{"formula": "AgBi2TeO8", "sg": "C2/m", "xc": "DFT-r2SCAN", "average volume per atom [Å³/atom]": 14}
{"formula": "La3Au9Sn2", "sg": "Immm", "xc": "DFT-r2SCAN", "average volume per atom [Å³/atom]": 23}
{"formula": "ZnGa6Sn", "sg": "P4/mmm", "xc": "DFT-r2SCAN", "average volume per atom [Å³/atom]": 19}
{"formula": "Rb3AlSe3", "sg": "C2/m", "xc": "r²SCAN+rVV10", "average volume per atom [Å³/atom]": 34}
{"formula": "RbKCdSn", "sg": "Amm2", "xc": "DFT-r2SCAN", "average volume per atom [Å³/atom]": 40}
{"formula": "CaNiO3", "sg": "I4/mcm", "xc": "r²SCAN+U", "average volume per atom [Å³/atom]": 10}
{"formula": "Ba(VO)2(PO4)2", "sg": "P2_1/c", "observed": "volume = 13.01 Å³/atom (diffraction)", "xc": "r²SCAN+U", "average volume per atom [Å³/atom]": 13}
{"formula": "C14H8O3", "sg": "P2_12_12", "xc": "r²SCAN+rVV10", "average volume per atom [Å³/atom]": 9}
{"formula": "Ca2ZnBi2", "sg": "Ibam", "xc": "r²SCAN+rVV10", "average volume per atom [Å³/atom]": 29}
{"formula": "Sc2GaAlC", "sg": "P4/mmm", "xc": "DFT-r2SCAN", "average volume per atom [Å³/atom]": 16}
{"formula": "NaSmP2S6", "sg": "P21/c", "observed": "volume = 21.80 Å³/atom (diffraction)", "xc": "DFT-r2SCAN", "average volume per atom [Å³/atom]": 22}
{"formula": "MnCo3", "sg": "Pmmn", "xc": "DFT-r2SCAN", "average volume per atom [Å³/atom]": 12}
{"formula": "YInSn2", "sg": "I4/mmm", "xc": "DFT-r2SCAN", "average volume per atom [Å³/atom]": 25}
{"formula": "Mn2ScInO6", "sg": "R3", "xc": "r²SCAN+U", "average volume per atom [Å³/atom]": 11}
{"formula": "LaCu3Ga2", "sg": "P6_3/mmc", "xc": "DFT-r2SCAN", "average volume per atom [Å³/atom]": 17}
{"formula": "Mg5Sn2Ge2", "sg": "Cmce", "xc": "DFT-r2SCAN", "average volume per atom [Å³/atom]": 22}